First-principles data

NbV2Mn6 (Fmmm)
functional: r²SCAN
calculated band gap Eg: 0.00 eV

Sc2MnAlB2 (Cm)
functional: r²SCAN
calculated band gap Eg: 0.00 eV

CuHgF8 (P-1)
functional: r²SCAN
calculated band gap Eg: 0.28 eV

Ti2GeO5 (Imma)
functional: r²SCAN+U
calculated band gap Eg: 0.00 eV

CuCr4VS8 (P3m1)
functional: HSE
calculated band gap Eg: 1.06 eV

Bi2S3 (R-3m)
functional: G0W0 with spin-orbit coupling
calculated band gap Eg: 0.66 eV
experiment: Bi2S3 (Pnma): band gap = 1.3 eV (direct)

Y2ScAlO6 (P21/c)
functional: HSE
calculated band gap Eg: 6.30 eV

HfSe (Pnma)
functional: r²SCAN+rVV10
calculated band gap Eg: 0.00 eV

HoTi2Al (P-1)
functional: r²SCAN
remark: 4f levels left out
calculated band gap Eg: 0.00 eV

Pd2HfTaSe6 (P-1)
functional: r²SCAN+rVV10
calculated band gap Eg: 0.00 eV

YCuS2 (Pnma)
functional: r²SCAN
calculated band gap Eg: 1.90 eV

tetragonal PbTiO3
functional: r²SCANh
calculated band gap Eg: 2.91 eV

Ba3PdSe4 (Pmmm)
functional: r²SCAN+rVV10
calculated band gap Eg: 0.00 eV

Lu2ZrO5 (P-1), no spin
functional: r²SCAN
calculated band gap Eg: 3.91 eV

MnPt2 (I41/amd)
functional: r²SCAN
calculated band gap Eg: 0.00 eV

Ca3Zr4As3 (Im-3m)
functional: r²SCAN
calculated band gap Eg: 0.00 eV

NiSc2Se5 (P-6m2)
functional: r²SCAN+rVV10
calculated band gap Eg: 0.00 eV

Y2NF3 (P42/mcm)
functional: HSE
calculated band gap Eg: 3.90 eV

AuCrTiMoO6 (P21/c)
functional: r²SCAN+U
calculated band gap Eg: 0.00 eV

Ba4Ti3Si(BO3)8 (R-3c)
functional: HSE
calculated band gap Eg: 4.35 eV

MoNi4P (Cmcm)
functional: r²SCAN
calculated band gap Eg: 0.00 eV

Pt2MnIn (I4/mmm)
functional: r²SCAN
calculated band gap Eg: 0.00 eV

BaV2O2F8 (I-42d)
functional: HSE
calculated band gap Eg: 5.85 eV

HfGe (Cmcm), no spin
functional: r²SCAN
calculated band gap Eg: 0.00 eV
experiment: HfGe (Pnma): band gap = 0 eV (metallic, no gap)